Computed values

crystal	symmetry	case	lab value	theory	remark	result
NaZnAlN2	#14	-	-	r2SCAN meta-GGA	-	calculated bandgap 2.22 eV
(001) BaCdOS surface	#119	-	-	r2SCAN meta-GGA	-	surface formation energy 0.73 J/m2
YCo3Ag3	#139	-	-	r2SCAN meta-GGA	the magnetic order is undecided	maximum local magnetic moment 1.93 μ_B; saturation magnetisation μ_0M_s 0.47 T; abs((N_↑ − N_↓)/(N_↑ + N_↓)) at EF 57 %; energy of the lowest non-ferromagnetic order relative to the ferromagnetic state 2 meV per magnetic atom
half-Heusler MnNiAs	-	double counting: fixed, kelvin: 600	-	r2SCAN+DMFT at 600 K with a fixed double counting, paramagnetic	-	charge gap of the paramagnetic DMFT solution 0.0 eV; largest PM-state long-lived site magnetic moment along one axis calculated with DMFT 3.70 μ_B; largest instantaneous local magnetic moment along one axis from DMFT 3.85 μ_B
InHfF7	P-1	-	-	the learned potential PET-MAD, at its own relaxed structure and not DFT's	-	volume after relaxation with a machine learning potential 13.49 Å³/atom; formation energy from a machine learning potential at its own optimized geometries -3.507 eV/atom; MLIP energy above competing phases (MLIP-relaxed structures) 16 meV/atom
Ni3Sn	#139	-	Ni3Sn (Fm-3m): volume 13.37 Å³/atom (diffraction)	r2SCAN meta-GGA	-	average volume per atom 12.6 Å³/atom
ZrNiCu	#63	non-spin-polarized	-	r2SCAN meta-GGA	-	formation energy -0.35 eV/atom
CuBeO2	#131	-	-	r2SCAN+U	-	density ρ 4.98 g/cm^3; energy relative to competing phases 30 meV/atom
Ti3CO3	#12	-	-	r2SCAN+rVV10	-	density ρ 4.59 g/cm^3; cohesive energy of the solid 7.02 eV/atom; D(EF) 0.285 per eV per atom
NiFe2SiO6	C2/m	-	-	HSE06 hybrid DFT	-	calculated bandgap 3.10 eV
Co2Rh	#139	-	-	r2SCAN meta-GGA	-	density ρ 10.00 g/cm^3; energy relative to competing phases 9 meV/atom; cohesive energy of the solid 4.98 eV/atom; D(EF) 0.82 per eV per atom
AlGe	Cmcm	-	-	r2SCAN meta-GGA	-	average volume per atom 19.8 Å³/atom
PdTiS2	#12	-	-	r2SCAN+rVV10	the magnetic order is undecided	maximum local magnetic moment 0.17 μ_B; saturation magnetisation μ_0M_s 0.01 T; abs((N_↑ − N_↓)/(N_↑ + N_↓)) at EF 9 %; energy of the lowest non-ferromagnetic order relative to the ferromagnetic state 1 meV per magnetic atom
Zn2WO5	#15	-	-	r2SCAN meta-GGA	-	calculated bandgap 3.28 eV
dicobalt germanide (Co2Ge)	#69	-	-	r2SCAN meta-GGA	-	average volume per atom 12.2 Å³/atom
Co3AsP	#1	-	-	r2SCAN+rVV10	-	formation energy -0.20 eV/atom
InTiIrO5	#26	-	-	r2SCAN+U	-	calculated bandgap 1.07 eV
LaNiB	I41/acd	-	-	r2SCAN meta-GGA	-	magnetization M 0.00 μB per atom
BaCoZnAs2	I-4m2	-	-	GGA-PBEsol	-	density ρ 6.80 g/cm^3; energy relative to competing phases 148 meV/atom; D(EF) 0.68 per eV per atom
ScSbN	I4/mmm	-	-	r2SCAN+rVV10	-	average volume per atom 18.7 Å³/atom
Nd2PdPb	#62	-	-	r2SCAN meta-GGA	-	formation energy -0.77 eV/atom
B2 ruthenium monosilicide	-	-	density 8.5 g/cm³ (β, B2)	r2SCAN meta-GGA	-	density ρ 8.67 g/cm^3; energy relative to competing phases 10 meV/atom; cohesive energy of the solid 6.13 eV/atom; D(EF) 0.12 per eV per atom
Ni6V2O11	#147	-	-	r2SCAN+U	-	bulk modulus B0 45 GPa
W3Sn2	#59	-	-	r2SCAN meta-GGA	-	formation energy 0.08 eV/atom